Crystal	Space group	System	measured	Theory	Remark	Result
AlYBN3	#156	-	-	AM05	-	calculated direct band gap 2.176 eV
lithium ditungstate	#2	-	optical gap = 4.03 eV (powder, absorption onset in UV-Vis diffuse reflectance)	HSE06@PBE	-	calculated direct band gap 5.442 eV
VGe2Sb	#160	+1.2% biaxial strain parallel to (0001)	-	DFT (PBEsol)	-	(0001) out-of-plane strain -0.833 %
Ga4P2AsSb	#8	-	-	GFN1-xTB (tight binding)	-	elastic Debye temperature θD 300.7 K
Pt6MoNb	#187	uniaxial strain ε = +2% along [0001]	-	rev-vdW-DF2	-	electronic density of states near the Fermi level (within about 0.2 eV) 0.587 states/eV per atom; energy difference ΔE with respect to the unstrained lattice 6.320 meV/atom; uniaxial normal stress (compression negative) 6.480 GPa
AlGaInP3	#156	-	-	DFT (PBEsol)	-	CBM effective mass 0.14 m₀
SnZrPb2O6	#38	-	-	DFT (PBE)	doubtful	mh* (harmonic average over directions) 0.657 m₀
B4N3P	#166	under +1.5% shear between [1-100] and [11-20]	-	PBE+D3(BJ)	-	energy difference ΔE with respect to the unstrained lattice 1.485 meV/atom; shear component of the stress tensor 2.770 GPa
Li5PS4Cl2	#38	uniaxial strain ε = -0.75% along [010]	-	rev-vdW-DF2	-	atomic volume 18.4 Å3/atom
titanium orthosilicate	#3	+3.6% biaxial strain parallel to (001), zero out-of-plane strain	-	MACE-MPA-0 (machine-learned potential)	-	energy difference ΔE with respect to the unstrained lattice 7.292 meV/atom; average in-plane normal stress (+ tensile, − compressive) 2.633 GPa
ZnCdSe2	#160	+3% biaxial strain parallel to (0001)	unstrained ZnCdSe2 (alloy, F-43m): band gap = 2.1 eV (experimental value quoted from Adachi's 2009 compilation)	HSE06@PBE	-	calculated E_gap 1.45 eV
AlGaP2	#8	-	-	DFT (PBEsol)	-	atomic volume 20.3 Å3/atom
In4GaAl3N8	Cm	+0.5% biaxial strain in the (001) plane	-	DFT (PBE)	-	first-shell Ga bond distance (max.) 2.114 Å; (001) out-of-plane strain -0.384 %
YMn2O4	I41/a	-	-	PBE+U	not the ground state	largest local magnetic moment (spin contribution) 3.444 μ_B
AlInSb2	#156	-	-	HSE06@PBE	-	calculated E_gap 1.11 eV
CoMn3	#123	-	-	DFT (PBEsol)	doubtful	atomic volume 11.1 Å3/atom